DFT results

Pd1 Sn6 Sr2 (Cmce), (100)-oriented surface; r²SCAN; work function: 2.9 eV
As4 Cd1 Mg1 Si2 (I-4); r²SCAN; volume per atom: 24 A^3/atom
Lu7 O32 W1 Y8 (P1), (03-2)-oriented surface; r²SCAN (remark: may be polar); γ_surf: 0.9 J/m2
N5 Ti1 Zr4 (I4/m), (001)-oriented surface; the study of adsorption in HSE06+D4 (starting from r2SCAN's structures); hydrogen adsorption energy E_ads at the HSE06-D4 level: -0.28 eV
CoNiSi3 (P63mc); r²SCAN; shear modulus: 74 GPa; tensile modulus: 196 GPa
Ga11 Nb18 Sn1 (C2); r²SCAN; bulk modulus: 176 GPa
Al1 Sc1 Y1 (Cmcm), (110)-oriented surface; r2SCAN+rVV10; work function: 3.7 eV
As1 Cr1 (P63/mmc); r2SCAN+rVV10; site magnetic moment (max.): 2.79 Bohr magnetons; saturation magnetization: 0.00 T; spin polarization ratio at the Fermi energy (absolute value): 0.00 %; energy by which FM order is favored over the best competing order: -31.8 meV per magnetic atom; vs experiment: As1 Cr1 (orthorhombic MnP-type, Pnma): ordered moment = 1.7 μB (powder, for Cr, neutron diffraction); As1 Cr1 (zincblende, F-43m): saturation magnetisation = 0.704 T